compound & symmetry & case & theory & remark & result & expt. \\
\hline
trigonal Ir$_2$CuAl$_6$ & P$\bar{3}$m1 & - & r²SCAN & - & crystal density 6.829 g/cm^3; average distance from each atom to its closest neighbor 2.514 angstrom; cell parameter a 4.101 angstrom; c-axis length 10.18 angstrom; avg. NN distance at the Ir site (8 neighbors) 2.526 angstrom & - \\
Mg2CdZnO4 & Cm & - & PBEsol & - & low-frequency dielectric constant 8.3 & - \\
monoclinic IrRhAl$_4$ & C2/m & - & r²SCAN & - & atomic volume 14.0 Å3/atom & - \\
hexagonal Sc$_2$TiB$_6$ & P6/mmm & - & LDA & - & atomic volume 9.1 Å3/atom & - \\
CrPt3 & Pm-3m & on the lattice of CrAu3 & PBEsol & without LO-TO splitting & highest Γ-point phonon frequency 135 cm⁻¹ & - \\
tetragonal TiRhCu$_2$Al$_8$ & P422 & - & PBEsol & - & incompressibility 107 GPa & - \\
triclinic TaTiMo$_{10}$ & P$\bar{1}$ & - & SOGGA & - & theoretical E$_{gap}$ 0.00 eV & - \\
orthorhombic CdZn$_2$SeTe$_2$ & Imm2 & - & PBEsol & - & maximum zone-centre phonon frequency ω$_{max}$ of the modelled cell 196.7 cm⁻¹ & - \\
CaCuTeF & P4/nmm & - & HSE06 & - & theoretical E$_{gap}$ 2.66 eV & - \\
LaY3Se8 & Cm & - & WC & - & electron band mass 0.95 m0 & - \\
cubic V$_6$IrAu & Pm$\bar{3}$ & - & PBEsol & - & near-Fermi-level density of states (DOS, window half-width ≈ 0.2 eV) 1.103 states/eV per atom; G$_{Hill}$ 107.5 GPa; polycrystalline Young's modulus (Hill) 279.7 GPa; single-crystal elastic constant C11 426.8 GPa; single-crystal elastic constant C12 138.0 GPa; single-crystal elastic constant C44 88.10 GPa & - \\
K2MgH3F & Immm & +1% biaxial strain in the (001) plane & LDA & - & atomic volume 14.6 Å3/atom & - \\
SrNiTeO6 & P312 & - & PBEsol & - & elastic-constant Debye temperature T$_D$ 441.2 K & - \\
trigonal V$_2$O & P$\bar{3}$m1 & - & r²SCAN & without LO-TO splitting & highest Γ-point phonon frequency 499 cm⁻¹ & - \\
TaNbCu₃Ti₃ & P4mm & - & PET-OMAD-S (machine-learned potential) & - & atomic volume 14.9 Å3/atom & - \\
triclinic ordered Ba$_2$GeSe$_{0.5}$S$_{3.5}$ & P1 & - & r²SCAN & doubtful & harmonic average of the effective mass of holes over crystal directions 0.599 m0 & - \\
tetragonal TaNi$_5$Al$_4$ & P4/mmm & - & PBEsol & without LO-TO splitting & highest Γ-point phonon frequency 350 cm⁻¹ & - \\
cubic SrSiO$_3$ (strontium metasilicate) & Pm$\bar{3}$m & - & optPBE-vdW & without LO-TO splitting & highest Γ-point phonon frequency 595 cm⁻¹ & - \\
monoclinic NaTlFe$_2$S$_4$ & Cm & - & LDA & not the ground state; doubtful & near-Fermi-level density of states (DOS, window half-width ≈ 0.4 eV) 0.665 states/eV per atom & - \\
B2NP & P-4m2 & +2.4% biaxial strain in the (001) plane & LAK & - & theoretical direct band gap 1.165 eV & - \\
MgCuAl4 & C2/m & on the lattice of MgAgAl4 & MACE-MPA-0 (machine-learned potential) & - & lowest ω$_{opt}$(Γ) (< 0 if imaginary) 32.80 cm⁻¹ & - \\
tetragonal In$_2$B$_2$AsSb$_3$ & P$\bar{4}$m2 & - & PBEsol & - & near-Fermi-level density of states (DOS, window half-width ≈ 0.2 eV) 0.124 states/eV per atom; G$_{Hill}$ 28.08 GPa; polycrystalline Young's modulus (Hill) 74.07 GPa; single-crystal elastic constant C11 97.59 GPa; single-crystal elastic constant C12 55.12 GPa; single-crystal elastic constant C13 49.95 GPa & - \\
tetragonal CsKPdH$_2$ & I4mm & - & DD-r2SCANH & - & theoretical direct band gap 2.567 eV & - \\
tetragonal CoPt$_4$Ni & P4/mmm & - & HISS & - & theoretical E$_{gap}$ 0.00 eV & - \\
tetragonal Rb$_2$CsIrCl$_6$ & I4/m & - & HSE06 & - & theoretical E$_{gap}$ 3.74 eV & - \\
tetragonal NaMgAsO$_4$ & I$\bar{4}$ & at 5 GPa & HISS & - & theoretical direct band gap 7.507 eV & - \\
MgB2GeO6 & R-3 & +1.5% biaxial strain in the (11-20) plane & r²SCAN & - & E$_{strained}$ − E$_{unstrained}$ 4.173 meV atom⁻¹; average in-plane normal stress (+ tensile, − compressive) 4.967 GPa & - \\
LaCuOSe & P4/nmm & - & PBEsol & without LO-TO splitting & highest Γ-point phonon frequency 437 cm⁻¹ & - \\
Rb2CdZrO4 & I-4 & on the lattice of K2CdZrO4 & HSE06 & doubtful: it relaxed to a cell whose proportions differ from the given one's by over 8% & theoretical E$_{gap}$ 4.39 eV & - \\
W2IrRh & Pmm2 & - & HSE12 & - & near-Fermi-level density of states (DOS, window half-width ≈ 0.2 eV) 0.483 states/eV per atom; average Fermi velocity 6.749 10⁵ m/s & - \\
zinc-blende InSb & F-43m & - & HSE06 & - & atomic volume 35.1 Å3/atom & volume 34.12 Å³/atom (diffraction) \\
trigonal Mg$_3$Sn$_3$S$_4$Se$_2$ & P3m1 & - & HSE12s & - & theoretical E$_{gap}$ 0.00 eV & - \\